Computed values

- MoWCoNi₂Si₄ (C2, #5), at p = 8 GPa: BEEF-vdW average volume per atom 13.7 Å³ per atom
- Ag₃AuCd₂O₈ (P1̄, #2), -3.6% equibiaxial strain in (010): PET-OMAD-S (machine-learned potential) average volume per atom 11.9 Å³ per atom
- Ni₃PtPd₃Al (C2/c, #15): r2SCAN meta-GGA (remark: doubtful) average volume per atom 13.2 Å³ per atom
- BaPtN (P42/mmc): SevenNet-l3i5 (machine-learned potential) average volume per atom 20.9 Å³ per atom
- Zr₂NbSi₂ (P4/mbm, #127), uniaxial strain ε = -2.4% along [110]: DFT (PBEsol) average volume per atom 17.1 Å³ per atom
- Mg₂ZnSe₂Te (Cmc2₁, #36): PET-MAD-S 1.6 (machine-learned potential) average volume per atom 27.2 Å³ per atom
- Co₂PtPd (P4/mmm, #123): SevenNet-l3i5 (machine-learned potential) average volume per atom 13.5 Å³ per atom
- RuSb4 (C2221): DFT (PBEsol) average volume per atom 25.0 Å³ per atom
- FeGa₁₂ (Im3̄, #204): SevenNet-l3i5 (machine-learned potential) average volume per atom 17.4 Å³ per atom
- TaRuCoGa (F4̄3m, #216), +2% equibiaxial strain in (111): PET-OMat-S (machine-learned potential) average volume per atom 14.5 Å³ per atom
- Sc₄InY₂Sb₇ (R3̄m, #166), at p = 4.5 GPa: DFT (PBEsol) average volume per atom 24.7 Å³ per atom
- Fe₂Co₂Pd₅Au₃ (Cm, #8): r2SCAN meta-GGA average volume per atom 14.7 Å³ per atom
- C₁₀H₆Te₂ (P1̄, #2): r2SCAN+D3(BJ) average volume per atom 12.6 Å³ per atom [experiment: volume = 13.11 Å³/atom (298 K, diffraction)]
- T′-La₂CuO₄: PET-MAD-S 1.6 (machine-learned potential) average volume per atom 14.2 Å³ per atom [experiment: La2CuO4 (Cmce): volume = 13.58 Å³/atom (diffraction)]
- NiCuIn₂ (P6̄m2, #187): BEEF-vdW average volume per atom 18.1 Å³ per atom
- Ta₄MoSSe₉ (R3m, #160): r2SCAN+rVV10 average volume per atom 21.6 Å³ per atom
- Ca₂Al₃Ga₅ (Amm2, #38): PET-OMAD-S (machine-learned potential) average volume per atom 20.1 Å³ per atom
- Ta (Pm-3n): MACE-MPA-0 (machine-learned potential) average volume per atom 18.7 Å³ per atom [experiment: Ta (P-421m): volume = 18.34 Å³/atom (diffraction)]
- La₂CoCuO₆ (R3̄, #148): PET-OMat-S (machine-learned potential) average volume per atom 11.7 Å³ per atom
- Zn4Hg2S5Se (P3m1): Stillinger-Weber (force field) average volume per atom 21.8 Å³ per atom
- In3AsS3 (Cm): HSE06 hybrid DFT average volume per atom 28.4 Å³ per atom
- Zr₃Pd₄In₂ (P3̄m1, #164), at p = 6 GPa: r2SCAN meta-GGA average volume per atom 17.6 Å³ per atom
- Ga₄SiC₄ (P6₃mc, #186), +1.5% equibiaxial strain in (0001): HSE06 hybrid DFT average volume per atom 12.2 Å³ per atom
- MgHg₂S₃ (Cc, #9): HSE06 hybrid DFT average volume per atom 24.8 Å³ per atom